DFT results

We ran HSE06 on tetragonal LaYBi2 in P4/mmm and found that its ΔEf is -1.20 eV per atom.
We ran r2SCAN on hexagonal Ba2PtCuSb2 in P-6m2 and found that its mean atomic volume is 29.6 Å3/atom.
We ran PBEsol on cubic CsSrH3 in Pm-3m (+2% uniaxial strain along [001], other dimensions held) and found that its strain energy per atom is 1.121 meV/atom and its uniaxial stress (tension positive) is 0.890 GPa.
When trigonal ZnTiF6 (zinc hexafluorotitanate) in P-31c is calculated with PBEsol, the cell parameter a is 5.018 Å, the unit-cell edge length c is 9.223 Å, the theoretical density is 3.753 g/cc and the average nearest-neighbor distance ⟨dNN⟩ is 1.892 Å.
We ran PBEsol on Co2IrAl4 in R-3m and found that its bulk elastic modulus is 166 GPa.
We ran MACE-MPA-0+D3(BJ) (machine-learned potential) on NaHg2GaS4 in I-42m and found that its mean atomic volume is 24.2 Å3/atom.
When orthorhombic MnB4 (manganese tetraboride) in Pnnm (+1.5% uniaxial strain along [100]) is calculated with PBEsol, the mean atomic volume is 7.2 Å3/atom. Experimentally, unstrained MnB4 (C2/m) has a volume of 7.33 Å³/atom (diffraction).
When Ta2Nb9 in C2/m (+3% uniaxial strain along [001]) is calculated with r2SCAN, the cell parameter a is 13.68 Å, the lattice constant b is 4.584 Å, the unit-cell edge length c is 7.394 Å, the theoretical density is 10.00 g/cc, the average nearest-neighbor distance ⟨dNN⟩ is 2.816 Å and the shortest Nb–X distance (X in the first shell) is 2.813 Å.
We ran rev-vdW-DF2 on orthorhombic ordered SnSe0.5Te0.5 in Pmn21 and found that its mean atomic volume is 29.7 Å3/atom.
We ran GW (G0W0@PBEsol) on rutile-type zirconia and found that its calculated Eg is 5.26 eV. Experimentally, ZrO2 (phase not stated) has a band gap of 5.8 eV (indirect).
When Fe3Ge in Fm-3m (+2% biaxial strain in the (110) plane) is calculated with LDA, the magnetization M is 1.31 μB per atom. Measurements on unstrained Fe3Ge (Fm-3m) find a saturation moment per atom of 1.323 μB (saturation magnetisation).
When tetragonal CoPt4Ge3 in I4/mmm is calculated with r2SCAN, the DOS within ~0.4 eV of EF is 0.427 states/eV per atom, the ω_max(Γ) of the simulation cell is 209.2 cm-1 and the maximum local spin moment is 1.933 μ_B.
We ran PBEsol on Sc6GeTe3Se2 in C2/m (on the lattice of Y6GeTe3Se2) and found that its ΘD (elastic) is 274.2 K.
When orthorhombic In4PAsSb2 in Fmm2 is calculated with r2SCAN, the cell parameter a is 8.879 Å, the lattice constant b is 8.885 Å, the unit-cell edge length c is 12.58 Å, the theoretical density is 5.411 g/cc and the average nearest-neighbor distance ⟨dNN⟩ is 2.664 Å.
We ran PET-MAD-S 1.6 (machine-learned potential) on rhombohedral AgBiS2 (silver bismuth sulfide) in R3m and found that its mean atomic volume is 27.4 Å3/atom. When AgBiS2 (P-3m1) is measured, the volume is 22.79 Å³/atom (diffraction).
We ran revTPSS on hexagonal VO (vanadium monoxide) in P63mc and found that its DOS within ~0.4 eV of EF is 1.024 states/eV per atom and its relative energy vs. the R-3m polymorph is 74.10 meV/atom.
We ran r²SCAN+rVV10 on monoclinic SnS2 (tin disulfide) in P21/c and found that its electron effective mass m* is 0.35 m_e.
We ran mBEEF on cubic LuPd2Sb in Fm-3m and found that its ΔEf is -0.95 eV per atom.
We ran LDA on orthorhombic AgGaSe2 (silver gallium selenide) in Ama2 and found that its DOS within ~0.4 eV of EF is 0.181 states/eV per atom.
When monoclinic Pb2HgS2Br2 in C2/m is calculated with rev-vdW-DF2, the bulk elastic modulus is 23 GPa.
When Dy2O2Se in P-3m1 is calculated with HSE06, the magnetization M is 2.00 μB per atom.
We ran PET-OMat-S (machine-learned potential) on tetragonal Ta5Cr3 in P4/mmm and found that its elastic stiffness constant C44 is 42.22 GPa, its VRH Poisson's ratio is 0.372, its polycrystalline longitudinal sound velocity is 4.498 km s⁻¹, its polycrystalline shear wave velocity is 2.029 km s⁻¹ and its ΘD (elastic) is 271.9 K.
We ran PBEsol+U on tetragonal Ca3CuN2O in P4/mmm (+2% uniaxial strain along [001]) and found that its DOS within ~0.2 eV of EF is 0.520 states/eV per atom.
When orthorhombic Fe7Pt in Cmmm (+2% biaxial strain in the (010) plane, other dimensions held) is calculated with PBEsol, the average nearest-neighbor distance ⟨dNN⟩ is 2.454 Å, the shortest Fe–X distance (X in the first shell) is 2.434 Å and the d_max from Fe to its first coordination shell is 3.030 Å.